Cu2SiTi in P4/mmm by HSEsol → mean atomic volume 12.9 Å³ per atom
Ba2InO6Ru in Fm-3m, +0.5% biaxial strain in the (111) plane by HSE (remark: not the ground state) → mean atomic volume 13.8 Å³ per atom [measured: unstrained Ba2InO6Ru (P-3m1): volume 14.34 Å³/atom (diffraction)]
AlB2InP4 in Pmm2, at 5 GPa by GGA-PBEsol → mean atomic volume 15.9 Å³ per atom
FH2K3 in Immm by HSE → mean atomic volume 21.4 Å³ per atom
Mo2S8TaW in P3m1, +0.5% biaxial strain in the (0001) plane by rVV10 → mean atomic volume 19.1 Å³ per atom
GeMoNi in Pnma by GGA-PBEsol → mean atomic volume 13.2 Å³ per atom
LaLi4In in Cmmm by HSE → mean atomic volume 22.6 Å³ per atom
Br4Cl2CsRb5 in C2/m by GGA-PBEsol → mean atomic volume 39.3 Å³ per atom
Cd3Se2Te in C222 by Stillinger-Weber (force field) → mean atomic volume 29.7 Å³ per atom
AsBaH in P21/m by PBEsol+SOC → mean atomic volume 25.0 Å³ per atom
GeLuTe3 in P-31m by SevenNet-0+D3(BJ) (machine-learned potential) → mean atomic volume 31.1 Å³ per atom
Al3AsNP in Imm2, at 2.5 GPa by r2SCAN-L → mean atomic volume 16.6 Å³ per atom
C2NNb6 in P312 by MACE-MPA-0 (machine-learned potential) → mean atomic volume 14.0 Å³ per atom
CdHgO2 in P63/mmc by r²SCAN → mean atomic volume 16.4 Å³ per atom [measured: CdHgO2 (C2/m): volume 15.04 Å³/atom (diffraction)]
BaSbBiO6 in P312 by HSE → mean atomic volume 16.5 Å³ per atom
AsSb3Se4Te2 in Pm by LDA → mean atomic volume 26.2 Å³ per atom
V in Fd-3m by OFR2 → mean atomic volume 13.5 Å³ per atom [measured: V (Im-3m): volume 13.86 Å³/atom (diffraction)]
Al3Mo4Pt in Cmm2 by r²SCAN → mean atomic volume 15.2 Å³ per atom
N4VZr3 in Pmm2 by r²SCAN → mean atomic volume 11.2 Å³ per atom
CTi3Zn in Pm-3m by HSE → mean atomic volume 14.2 Å³ per atom
delafossite CoO2Pd in R-3m, +1.6% biaxial strain in the (10-10) plane by r²SCAN → mean atomic volume 10.4 Å³ per atom
CaO4Se in I41/amd by PET-OMAD-S (machine-learned potential) → mean atomic volume 13.7 Å³ per atom
tetragonal HfO2 by LDA → mean atomic volume 10.5 Å³ per atom [measured: HfO2 (P21/c): volume 11.53 Å³/atom (diffraction)]
AlGa3Sb4 in P3m1 by GGA-PBEsol → mean atomic volume 28.7 Å³ per atom